Simulation summary

PBEsol+DMFT predicts that NiTeBr (R3m) (on the lattice of RhTeBr) has a largest paramagnetic-state d-shell local moment at long times of 0.243 μB, a largest instantaneous d-shell moment m$_{inst}$ of 1.037 μB and a quasi-particle mass in units of the bare band mass of 1.393. HSE06 gives hexagonal SrFe$_2$O$_6$ (P6$_3$/mcm, No. 193) (cell parameters taken from SrRu$_2$O$_6$) a calculated VBM–CBM gap of 0.98 eV. PBEsol gives orthorhombic SnGe$_2$SiO$_8$ (Cmmm, No. 65) a B$_0$ of 229 GPa. r2SCAN+D3(BJ) gives monoclinic C$_8$H$_{10}$N$_2$O$_3$ (Cc, No. 9) (4 GPa) a wavenumber of the lowest-lying optical phonon at the Brillouin zone centre (negative if imaginary) of 77.21 cm^-1. HSE06 gives BaCaPb (P4/nmm) a calculated minimum direct band gap of 0.628 eV, a Voigt–Reuss–Hill shear modulus of 16.38 GPa, a Young's modulus E in the Hill approximation of 40.59 GPa, a single-crystal elastic constant C11 of 52.55 GPa, a single-crystal elastic constant C12 of 5.62 GPa and a single-crystal elastic constant C13 of 18.22 GPa. HSE06+D3 gives trigonal HfSnS$_2$Se$_2$ (P-3m1, No. 164) an atomic volume of 24.6 Å3/atom. EAM (force field) predicts that hcp tantalum has an atomic volume of 18.4 Å3/atom. Experimentally, Ta (P-421m) has a volume of 18.34 Å³/atom (diffraction). LDA predicts that pyrite-type magnesium ditelluride (Pa-3, No. 205) has a harmonic mean of the directional hole effective masses of 0.450 m0. PET-OMat-S (machine-learned potential) predicts that LaPt4Ag (F-43m) has an atomic volume of 18.9 Å3/atom. PET-OMat-S (machine-learned potential) predicts that trigonal Fe$_9$Al$_2$Pt (P-3m1, No. 164) has an atomic volume of 12.4 Å3/atom. PBEsol predicts that Ge5S3Te2 (Immm) (remark: without LO-TO splitting) has an ω$_{max}$(Γ) of 225 cm^-1. r2SCAN predicts that monoclinic Ti$_5$Au$_7$ (C2/m, No. 12) has a near-Fermi-level density of states (DOS, window half-width ≈ 0.4 eV) of 0.646 states/eV per atom, an electron spin polarization in an energy window around E$_F$ of 21.68 % and a largest local spin magnetic moment μ$_{spin}$ of 0.807 μB. PET-MAD-S 1.6 (machine-learned potential) gives trigonal In$_2$Al$_4$As$_5$Sb (P3m1, No. 156) a Voigt–Reuss–Hill shear modulus of 31.50 GPa, a Young's modulus E in the Hill approximation of 80.60 GPa, a single-crystal elastic constant C11 of 105.0 GPa, a single-crystal elastic constant C12 of 44.00 GPa, a single-crystal elastic constant C13 of 30.13 GPa and a single-crystal elastic constant C33 of 129.9 GPa. r2SCAN gives monoclinic LuMgF$_5$ (C2/c, No. 15) an electron effective mass m* of 0.55 m0. HSE06 predicts that trigonal BaRh$_2$S$_6$ (P-31m, No. 162) has an atomic volume of 20.7 Å3/atom. PBEsol+SOC predicts that cubic PuCo$_2$ (Fd-3m, No. 227) (remark: doubtful) has a near-Fermi-level density of states (DOS, window half-width ≈ 0.2 eV) of 2.275 states/eV per atom, a largest local spin magnetic moment μ$_{spin}$ of 4.160 μB and a magnitude of the largest atomic orbital magnetic moment of 2.048 μB. PET-OMat-S (machine-learned potential) predicts that orthorhombic Mg$_3$InTe$_4$ (Cmmm, No. 65) (remark: without LO-TO splitting) has an ω$_{max}$(Γ) of 240 cm^-1. HSE06 gives Rb2NaFeBr6 (Fm-3m) (remark: not the ground state) a total magnetic moment per atom of 0.50 μB per atom. r2SCAN gives monoclinic WTiSn$_2$Te$_8$ (C2/m, No. 12) a ρ$_{calc}$ of 6.428 g/cm3, a mean NN distance of 2.797 angstrom, a unit-cell parameter a of 14.04 angstrom, a lattice parameter b of 8.580 angstrom, a length of lattice vector c of 7.511 angstrom and a conventional unit cell angle β of 121.7 °. HISS predicts that hexagonal CaNiSi$_2$ (P6$_3$/mmc, No. 194) has a near-Fermi-level density of states (DOS, window half-width ≈ 0.2 eV) of 0.229 states/eV per atom, a Voigt–Reuss–Hill shear modulus of 49.73 GPa, a Young's modulus E in the Hill approximation of 125.8 GPa, a ΔE relative to Cmcm of -8.97 meV/atom, a VRH Poisson's ratio of 0.265 and a v$_L$ (polycrystal) of 6.458 km s⁻¹. r2SCAN gives tetragonal SrBaBi (I4/mmm, No. 139) (cell parameters taken from SrBaSb) a mean NN distance of 3.419 angstrom and a mean distance between the bismuth site and the 9 closest atoms of 3.612 angstrom. PBEsol gives monoclinic FeGe$_2$SeTe$_2$ (C2/m, No. 12) (remark: doubtful: the cell's symmetry or starting geometry may have kept it from a lower structure) a total magnetic moment per atom of 0.00 μB per atom. r2SCAN predicts that YAgTe2 (C2/m) has a B$_0$ of 35 GPa. PBEsol predicts that HfZrTiNi4As3P (Pm) (+2% biaxial strain in the (001) plane, other dimensions held) has a strain energy per atom of 11.57 meV/atom and an average in-plane stress (tensile positive) of 6.338 GPa.